{"compound": "HfTi2VO8", "space_group": "Pmmm", "method": "SevenNet-l3i5 (machine-learned potential)", "volume [Å³ per atom]": 11}
{"compound": "InAlO3", "space_group": "R-3c", "method": "revPBE+D3(BJ)", "volume [Å³ per atom]": 10}
{"compound": "titanium orthosilicate", "space_group": "Cmmm", "method": "DFT-LDA", "remark": "without LO-TO splitting", "highest zone-center phonon frequency [cm⁻¹]": 868}
{"compound": "IrAgCu", "space_group": "P3m1", "method": "r²SCAN", "remark": "doubtful: it includes the strain energy of another functional's geometry", "formation energy [eV per atom]": 0.2}
{"compound": "Ga5AlP6", "space_group": "Pm", "system": "+3% biaxial strain parallel to (001)", "method": "PET-OMat-S (machine-learned potential)", "volume [Å³ per atom]": 22}
{"compound": "LuScTa2Se8", "space_group": "Cm", "system": "+1.5% biaxial strain parallel to (010)", "method": "MACE-MPA-0+D3(BJ) (machine-learned potential)", "volume [Å³ per atom]": 26}
{"compound": "B2 cobalt aluminide", "system": "at a pressure of 3 GPa", "method": "MS2", "density of states within about 0.2 eV of the Fermi level [states/eV per atom]": 0.308, "mean Fermi velocity [10⁵ m/s]": 2.772}
{"compound": "Ba2NbSnSe6", "space_group": "P4/mmm", "method": "GGA-PBEsol", "formation energy [eV per atom]": -1.0}
{"compound": "CsCuSe2", "space_group": "Cmcm", "method": "GGA-PBEsol", "remark": "doubtful", "mean electronic relative permittivity": 6.918, "long-wavelength refractive index (mean over directions)": 2.630}
{"compound": "siderite (FeCO3)", "space_group": "R-3c", "system": "no spin", "method": "rVV10", "remark": "doubtful: it includes the strain energy of another functional's geometry", "energy relative to the ferromagnetic start [meV per Fe atom]": 468.7}
{"compound": "calcium oxide", "space_group": "Fm-3m", "system": "with the lattice vectors of SrO", "method": "r²SCAN", "mean distance to the nearest neighbour [Å]": 2.585, "mean distance from the Ca site to its 6 nearest neighbours [Å]": 2.585}
{"compound": "VSnSe4", "space_group": "P-3m1", "method": "PBE+D3(BJ)", "volume [Å³ per atom]": 22}
{"compound": "TiPt2Se4Te2", "space_group": "C2/m", "method": "GGA-PBEsol", "density [g/cm³]": 7.843, "mean distance to the nearest neighbour [Å]": 2.557, "lattice constant a [Å]": 6.401, "lattice constant b [Å]": 10.94, "lattice constant c [Å]": 6.309, "β of the conventional cell [°]": 104.8}
{"compound": "InScN2", "space_group": "P3m1", "system": "-1% biaxial strain parallel to (0001)", "method": "GW (G0W0@PBE)", "calculated smallest direct gap [eV]": 2.181}
{"compound": "BaAg2Al", "space_group": "R-3m", "method": "GGA-PBEsol", "density [g/cm³]": 6.056, "mean distance to the nearest neighbour [Å]": 2.849, "lattice constant a [Å]": 4.579, "lattice constant c [Å]": 17.21, "mean distance from the Al site to its 6 nearest neighbours [Å]": 2.686}
{"compound": "KMnP", "space_group": "P4/nmm", "method": "GGA-PBEsol", "bulk modulus [GPa]": 12}
{"compound": "pyrochlore Y2Mn2O7", "system": "+1.5% biaxial strain parallel to (001)", "method": "GGA-PBEsol", "net magnetic moment [μB per atom]": 0.5, "lab value": "unstrained Y2Mn2O7 (Fd-3m): saturation moment per atom = 0.4818 μB (powder, 5 K, magnetization versus field)"}
{"compound": "Pb4HgSnS6", "space_group": "P-3m1", "method": "r2SCAN+rVV10", "volume [Å³ per atom]": 25}
{"compound": "ZrMoGeSi3", "space_group": "Amm2", "system": "uniaxial strain ε = -1.5% along [100]", "method": "PET-OMAD-S (machine-learned potential)", "energy relative to the unstrained cell [meV/atom]": 2.548, "uniaxial stress, positive in tension [GPa]": -3.629}
{"compound": "η2-AlCu", "space_group": "C2/m", "system": "+1.6% biaxial strain parallel to (100)", "method": "GGA-PBE", "density of states within about 0.2 eV of the Fermi level [states/eV per atom]": 0.220, "energy relative to the unstrained cell [meV/atom]": 5.022, "mean in-plane stress, positive in tension [GPa]": 3.243}
{"compound": "silica", "space_group": "C2", "system": "uniaxial strain ε = -3% along [010]", "method": "GGA-PBEsol", "lattice constant a [Å]": 7.735, "lattice constant b [Å]": 11.63, "lattice constant c [Å]": 4.960, "density [g/cm³]": 1.958, "mean distance to the nearest neighbour [Å]": 1.620, "shortest distance from O to its first shell of neighbours [Å]": 1.610, "lab value": "unstrained SiO2 (amorphous, fused silica): density = 2.21 g/cm³ (298 K)"}
{"compound": "CrMnPSb", "space_group": "P3m1", "method": "GGA-PBE", "density of states within about 0.2 eV of the Fermi level [states/eV per atom]": 0.556, "mean Fermi velocity [10⁵ m/s]": 3.528, "spin polarisation near the Fermi level [%]": 0.09, "largest spin moment on one atom [μB]": 2.895}
{"compound": "ZnIn2S2Se2", "space_group": "Cmm2", "method": "DFT-LDA", "formation energy [eV per atom]": -0.6}
{"compound": "SnGeSiN4", "space_group": "Pm", "method": "rSCAN", "remark": "doubtful", "hole mass (harmonic mean over directions) [m_e]": 1.854}
{"compound": "HfVMoC2", "space_group": "R3m", "method": "PET-OMAD-S (machine-learned potential)", "formation energy [eV per atom]": -0.5}
{"compound": "2H-chromium diselenide", "system": "+2% biaxial strain parallel to (0001)", "method": "PBE0", "calculated band gap [eV]": 1.5, "lab value": "CrSe2 (1H (trigonal prismatic) monolayer, P63/mmc): band gap = 0.75 eV (monolayer, film, nanostructure, scanning tunneling spectroscopy)"}
{"compound": "ZrTi3V2N6", "space_group": "Pmm2", "system": "-1.6% biaxial strain parallel to (001)", "method": "PET-MAD-S 1.6 (machine-learned potential)", "energy relative to the unstrained cell [meV/atom]": 7.716, "mean in-plane stress, positive in tension [GPa]": -8.130}
{"compound": "K2SnCl6", "space_group": "Fm-3m", "system": "at 1 GPa", "method": "SevenNet-l3i5 (machine-learned potential)", "volume [Å³ per atom]": 28, "lab value": "K2SnCl6 (Fm-3m) at ambient pressure: volume = 27.45 Å³/atom (diffraction)"}
{"compound": "K2PbBr6", "space_group": "P4/mnc", "method": "HSE06@PBE", "calculated smallest direct gap [eV]": 1.538}
{"compound": "hawleyite (cadmium sulfide)", "system": "at a pressure of 8 GPa", "method": "GGA-PBE", "remark": "doubtful", "static dielectric constant": 9, "lab value": "CdS (P63mc) at ambient pressure: static permittivity = 9.5 (298 K)"}
{"compound": "Fe2PtPd3Ni2", "space_group": "Pmm2", "method": "EAM (force field)", "lowest optical phonon at the zone centre (negative if imaginary) [cm⁻¹]": 100.8}
{"compound": "Nb2SSe2Te", "space_group": "P3m1", "system": "+0.5% biaxial strain parallel to (0001)", "method": "PBE+D3(BJ)", "density of states within about 0.2 eV of the Fermi level [states/eV per atom]": 0.962, "energy relative to the unstrained cell [meV/atom]": 0.439, "mean in-plane stress, positive in tension [GPa]": 0.874}